First-principles data

intermetallic Ti<sub>4</sub>RhAl<sub>3</sub> (P1) by HSE03 → DOS near E<sub>F</sub> (about ±0.4 eV) 0.659 states/eV per atom
Cs<sub>2</sub>P<sub>3</sub> (cesium phosphide) (Fmmm) by vdW-DF3-opt1 → average volume per atom 34 Å³/atom; vs experiment: volume = 35.29 Å³/atom (diffraction)
intermetallic Mg<sub>5</sub>Y (R32), neutral vacant Y site, Mg-rich environment, 24 atoms per supercell by DFT-r2SCAN → energy of formation 1.0 eV
intermetallic MnAl<sub>12</sub> (Im-3), substitutional Sb impurity at the Mn site, site fraction 1/4 by DFT-HSE06 → ΔE<sub>sub</sub> 2.8 eV
Sn<sub>5</sub>Ge<sub>8</sub>C (Cm), neutral antisite Ge on the Sn sublattice (site 1 of 5), 42-site supercell by DFT-r2SCAN → computed E<sub>LUMO</sub> − E<sub>HOMO</sub> 0.000 eV
Pd9AgSn2 (P4/mmm), neutral C interstitial, 24-atom cell, from the pure elements by PET-OMAD-S (machine-learned potential) → energy of formation 1.4 eV
Ta<sub>5</sub>NbTe<sub>8</sub> (tantalum niobium telluride) (Pm) by PET-OMat-S (machine-learned potential) → bulk modulus K 61 GPa
intermetallic MgMnPd<sub>6</sub> (I4mm), (100) surface, slab thickness = 3.9 Å by DFT-PBEsol → E<sub>vac</sub> − E<sub>F</sub> 4.8 eV